Calculated properties

DFT (r2SCAN) run on Co3Li5N3 [P-62m, hexagonal] finished: maximum local moment m_max = 1.70 μB, magnetisation μ0M = 0.00 T, unsigned degree of spin polarisation at EF = 0.0 %, energetic preference for ferromagnetism over the lowest-lying alternative ordering = -412 meV per magnetic atom
hybrid DFT (HSE06) run on Al2SrS4 [I-4, tetragonal] finished: computed band gap = 5.0 eV
DFT (r2SCAN) run on PtIrNi3Re3 [P-6m2, hexagonal] finished: rigidity modulus = 121 GPa, Young modulus = 323 GPa
DFT-PBE run on MnNaO2 [I41/a, tetragonal] finished: maximum local moment m_max = 3.12 μB, magnetisation μ0M = 0.00 T, energetic preference for ferromagnetism over the lowest-lying alternative ordering = -46 meV per magnetic atom [experiment: MnNaO2 (C2/m): ordered moment = 2.92 μB (for Mn, neutron powder diffraction)]
DFT-PBE run on Mn5O8H4Br2 [Cm, monoclinic] finished: computed Eg (direct) = 0.67 eV
r2SCAN+rVV10 run on MgB2Te2Cl2 [P3m1, trigonal] finished: ΔHf = -0.9 eV/atom
r2SCAN+U run on monoclinic double perovskite CrSr2SbO6 [C2/m, monoclinic] finished: mass density = 6.03 g/cc, ΔE vs. competing phases = -49 meV/atom
DFT (r2SCAN) run on ScRbCs2Br6 [Fm-3m, cubic] finished: net spin moment = 0.0 μB/atom